Within r2SCAN, Al₆PAs₅ (space group P-4m2) (pressurized to 4 GPa) (remark: without LO-TO splitting) is found to have a highest-frequency Γ mode without LO–TO splitting of 461 1/cm. Within BLYP, MgZrIrAl (space group F-43m) is found to have a V/N of 17.5 Å^3/atom. S (space group Cmme) (pressurized to 4 GPa) was studied in r2SCAN+D3(BJ), where its V/N equals 20.6 Å^3/atom. As measured, S (Fddd) at ambient pressure has a volume of 25.52 Å³/atom (diffraction). SrPbZnO₂ICl (space group Cm) was studied in PBEsol, where its ΔH_f equals -1.70 eV per atom. Ca₂SeH₂ (space group I4/mmm) was studied in BEEF-vdW (remark: doubtful), where its hole effective mass (harmonic mean over directions) equals 0.765 m_e. YTa2Ge2 (space group I4/mmm) was studied in HSE06, where its calculated band-gap energy equals 0.00 eV. SrPdAlSi₂ (space group I-4m2) was studied in PBEsol (remark: without LO-TO splitting), where its highest-frequency Γ mode without LO–TO splitting equals 393 1/cm. Within PBEsol, LuRuSn (space group P4/nmm) (remark: without LO-TO splitting) is found to have a highest-frequency Γ mode without LO–TO splitting of 224 1/cm. Within r2SCAN, delafossite CuGaO2 (space group R-3m) (remark: without LO-TO splitting) is found to have a highest-frequency Γ mode without LO–TO splitting of 726 1/cm. Experiment gives CuGaO2 (R-3m) a highest zone-centre phonon of 729 cm⁻¹ (rhombohedral delafossite, Raman spectroscopy). Be2Si2Bi3Sb (space group C2) was studied in TM, where its V/N equals 25.9 Å^3/atom. Mg₂CdZn₂Se₅ (space group I-4m2) (using the Mg₂CdZn₂S₅ cell parameters) was studied in r2SCAN (remark: without LO-TO splitting), where its highest-frequency Γ mode without LO–TO splitting equals 397 1/cm. Within r2SCAN+D3(BJ), SiO2 (space group I-42d) (+3% uniaxial strain along [110]) is found to have a lowest optical-branch frequency at the BZ center (negative for an imaginary mode) of 135.8 1/cm, a mean clamped-ion dielectric constant of 2.150 and a n_∞ (orientational average) of 1.466. As measured, unstrained SiO2 (amorphous) has an electronic permittivity of 2.15 (high-frequency dielectric constant). As measured, unstrained SiO2 (α-quartz, P3121) has a refractive index of 1.5442 (at 589.2 nm).